Computed values

Experiment gives Cr7C3 (Pnma) a volume of 9.63 Å³/atom (diffraction). Within r²SCAN, Cr7C3 (space group Pnma) is found to have an atomic volume of 9.3 A^3/atom. In the lab, EuO (Fm-3m) shows an optical gap of 1.11 eV (298 K, optical absorption). Within GGA-PBE, rock-salt europium(II) oxide is found to have a calculated bandgap energy of 0.00 eV. Within HSEsol, barium gadolinium niobate double perovskite (space group I4/m) (remark: of the electrons alone, at long wavelengths) is found to have a real part of the refractive index of 2.08 and a birefringence Δn of 0.0185. Within HSE, Ba3InS4Cl (space group I4/mcm) (using the r2SCAN-rVV10 relaxed structure) is found to have a calculated direct gap Eg^dir of 3.99 eV. Experimentally, ErVO4 (I41/amd) has a C11 of 256.6 GPa (Brillouin scattering), a C12 of 53 GPa (Brillouin scattering) and a C13 of 79 GPa (Brillouin scattering). Within revPBE+D3, erbium orthovanadate (ErVO4) (space group I4_1/amd) is found to have a G (polycrystalline average) of 52.2 GPa, a Young's modulus (isotropic average) of 139 GPa, an effective isotropic Poisson ratio of 0.332, an elastic stiffness c11 of 256 GPa, an elastic stiffness c12 of 50.6 GPa and an elastic stiffness c13 of 85.3 GPa. In experiments on Zr5Si3 (P63/mcm), the formation enthalpy is -0.794 eV/atom. Mn5Si3-type Zr5Si3 (space group P6_3/mcm) was studied in LDA, where its formation energy per atom equals -0.88 eV/atom. Within BLYP, L21 Pd2TiIn is found to have a spin moment at the Ti site of 0.00 μ_B. In the lab, Sr2TiO4 (I4/mmm) shows a highest zone-centre phonon of 578 cm⁻¹ (powder, Raman). Within B3LYP, Ruddlesden-Popper strontium orthotitanate (space group I4/mmm) (remark: without LO-TO splitting) is found to have a highest phonon wavenumber at q = 0 (without LO–TO splitting) of 559 cm^-1. As measured, Ni2P (P-62m) has a formation enthalpy of -184.9 kJ/mol (hexagonal, 298 K). Within HSE, dinickel phosphide (Ni2P) (space group P-62m) is found to have a formation energy per atom of -0.54 eV/atom. Measurements on GaAs (F-43m) find a shear modulus of 48.7 GPa, a Young's modulus of 123 GPa, a Poisson's ratio of 0.24, a C11 of 118.1 GPa and a C12 of 53.4 GPa (zincblende). Within HSE, zinc-blende gallium(III) arsenide is found to have a G (polycrystalline average) of 47.6 GPa, a Young's modulus (isotropic average) of 117 GPa, an effective isotropic Poisson ratio of 0.230, an elastic stiffness c11 of 117 GPa, an elastic stiffness c12 of 50.0 GPa and an elastic stiffness c13 of 50.0 GPa. α-lithium nitride (r2SCAN-optimized structure) was studied in G₀W₀@HSE06, where its calculated direct gap Eg^dir equals 2.89 eV. When Cu2O(SO4) (C2/m) is measured, the formation enthalpy is -917 kJ/mol (powder, 298.15 K, HCl solution calorimetry). Within BEEF-vdW, copper oxysulfate (Cu2O(SO4)) (space group C2/m) is found to have a formation energy per atom of -0.89 eV/atom.